compound & space group & case & experimental value & functional & remark & result \\
\hline
monoclinic copper gallium aluminum oxide Cu₂GaAlO₄ & P2/m, No. 10 & at the lattice parameters of Cu₂InAlO₄ & - & GGA-PBE & - & calculated lowest direct bandgap 0.914 eV \\
InOCl (indium oxychloride) & - & free-standing 2D crystal & - & r2SCAN meta-GGA & - & CBM depth below vacuum 4.72 eV \\
rhombohedral Mg₂ZrSiO₆ & R3, No. 146 & - & - & SevenNet-0 (machine-learned potential) & - & K_0 143 GPa \\
orthorhombic GeSnO₃ & Amm2, No. 38 & - & - & GGA-PBEsol & - & frequency of the lowest Γ-point optical mode (negative values denote imaginary frequencies) -222.6 cm^-1; one-third of the trace of the high-frequency dielectric tensor 5.431; long-wavelength index of refraction (isotropic average) 2.330 \\
rhombohedral scandium gallium aluminum oxide ScGaAl₂O₆ & R3, No. 146 & - & - & GW (G0W0@PBE) & - & calculated lowest direct bandgap 6.641 eV \\
trigonal Re₂S₂SeTe & P3m1, No. 156 & - & - & rVV10 & - & D_calc 8.441 g cm⁻³; avg. NN distance r_NN 2.528 Å; a-axis lattice constant 3.387 Å; c-axis lattice parameter 25.47 Å; average nearest-neighbor distance at the 6-coordinate Re site 2.542 Å \\
BaSrZr2O6 & Amm2 & - & - & SevenNet-0 (machine-learned potential) & - & average volume per atom 15.1 Å³ per atom \\
hexagonal VC (vanadium monocarbide) & P6̄m2, No. 187 & - & VC (Fm-3m): volume = 9.14 Å³/atom (diffraction) & GGA-PBEsol & - & average volume per atom 9.1 Å³ per atom \\
VS₂ (vanadium disulfide) & - & free-standing 2D crystal & - & GGA-PBE & - & work function 5.51 eV \\
tetragonal Ga₄Sb₂AsP & P4̄2m, No. 111 & - & - & GGA-PBE & - & frequency of the lowest Γ-point optical mode (negative values denote imaginary frequencies) 60.80 cm^-1 \\
ZrSiS & P4/nmm & +1.2% biaxial strain in the (001) plane & - & MACE-MPA-0+D3(BJ) (machine-learned potential) & - & strain energy 5.459 meV/atom; average of the two in-plane principal stresses (tension taken as positive) 4.439 GPa \\
Be2ZnF6 & C222 & - & - & TPSS & - & hole effective mass m_h* harmonically averaged over directions 3.673 m0 \\
orthorhombic Li₁₂Mn₄SO₁₁ & Amm2, No. 38 & - & - & PET-OMat-S (machine-learned potential) & not the ground state & average volume per atom 11.1 Å³ per atom \\
monoclinic Ga₄Al₄N₇As & Cm, No. 8 & - & - & PET-OMat-S (machine-learned potential) & - & Voigt–Reuss–Hill shear modulus 86.31 GPa; Hill-averaged Young's modulus 216.8 GPa; polycrystalline Poisson's ratio ν (Hill average) 0.256; theoretical Vickers hardness (H_v, empirical model) 13.03 GPa; aggregate compressional wave velocity V_P 7.490 km s⁻¹; transverse elastic wave velocity in the polycrystal 4.290 km s⁻¹ \\
orthorhombic Hg₂MgSe₂Te & Immm, No. 71 & - & - & PET-MAD-S 1.6 (machine-learned potential) & - & Voigt–Reuss–Hill shear modulus 19.90 GPa; Hill-averaged Young's modulus 53.31 GPa \\
AlTaO4 & Cmc21 & - & - & GGA-PBE & doubtful: it includes the strain energy of another functional's geometry & formation energy from the elements -2.66 eV atom⁻¹ \\
MgAl3B8 & Pmmm & - & - & GGA-PBEsol & - & K_0 186 GPa \\
TaSn3Se8 & - & sheet & - & GGA-PBEsol & - & work function 5.55 eV \\
orthorhombic zirconium hafnium oxide Zr₃HfO₈ & Pmm2, No. 25 & +0.75% axial strain in the [100] direction & - & GGA-PBEsol & doubtful & hole effective mass m_h* harmonically averaged over directions 1.657 m0 \\
orthorhombic magnesium zinc oxide Mg₅ZnO₆ & Cmmm, No. 65 & (001) biaxial strain, ε_∥ = +1%, ε_⊥ = 0 & - & GGA-PBEsol & - & frequency of the lowest Γ-point optical mode (negative values denote imaginary frequencies) 163.8 cm^-1; one-third of the trace of the high-frequency dielectric tensor 3.538; long-wavelength index of refraction (isotropic average) 1.881 \\
trigonal WVSeTe₃ & P3m1, No. 156 & ε_biax = +2.4% in the (0001) plane & - & rev-vdW-DF2 & - & a-axis lattice constant 3.570 Å; c-axis lattice parameter 13.51 Å; D_calc 7.758 g cm⁻³; avg. NN distance r_NN 2.674 Å; smallest first-neighbour distance of selenium 2.592 Å; first-shell Se bond distance (max.) 2.592 Å \\
orthorhombic barium lead tin oxide Ba₃PbSn₄O₁₂ & Pmm2, No. 25 & - & - & MACE-MPA-0 (machine-learned potential) & - & frequency of the lowest Γ-point optical mode (negative values denote imaginary frequencies) -80.98 cm^-1 \\
trigonal Ni₂Ga₃ intermetallic & P3̄m1, No. 164 & - & - & GGA-PBE & - & electronic DOS in a window of about ±0.2 eV centered on the Fermi energy 0.288 states/eV per atom \\
trigonal ruthenium nickel silicide RuNi₇Si₄ & P3̄m1, No. 164 & - & - & revPBE & - & formation energy from the elements -0.46 eV atom⁻¹ \\
PbCdTe2 & R-3m & -0.5% biaxial strain in the (0001) plane & - & GGA-PBE & - & calculated VBM–CBM gap 0.00 eV \\
trigonal TiMoS₂Se₂ & P3m1, No. 156 & +1% axial strain in the [112̄0] direction & - & PBE+D3(BJ) & - & ⟨ε_⊥⟩ -0.218 % \\
orthorhombic tin zirconium manganese oxide Sn₅ZrMn₄O₁₅ & Cmm2, No. 35 & - & - & r2SCAN meta-GGA & - & highest spin moment of any atom 3.760 Bohr magnetons \\
hexagonal indium gallium selenide InGaSe₂ & P6₃mc, No. 186 & ε_biax = -0.5% in the (0001) plane & - & rev-vdW-DF2 & - & calculated lowest direct bandgap 0.370 eV \\
tetragonal Zr₂GeSiO₈ & I4̄, No. 82 & - & - & SevenNet-l3i5+D3(BJ) (machine-learned potential) & - & average volume per atom 10.3 Å³ per atom \\
Hg6S2Se3Te & P3m1 & - & - & GGA-PBE & doubtful: it includes the strain energy of another functional's geometry & formation energy from the elements -0.11 eV atom⁻¹ \\
Ga4NP2Sb & P-4m2 & - & - & PW91 & - & electronic DOS in a window of about ±0.2 eV centered on the Fermi energy 0.087 states/eV per atom \\
body-centered cubic sodium & - & - & C44 = 4.19 GPa (cubic, single crystal, 299 K), Poisson's ratio = 0.32 (bcc, polycrystal, derived from measured elastic moduli) & optB86b-vdW & - & elastic constant C44 6.12 GPa; polycrystalline Poisson's ratio ν (Hill average) 0.342 \\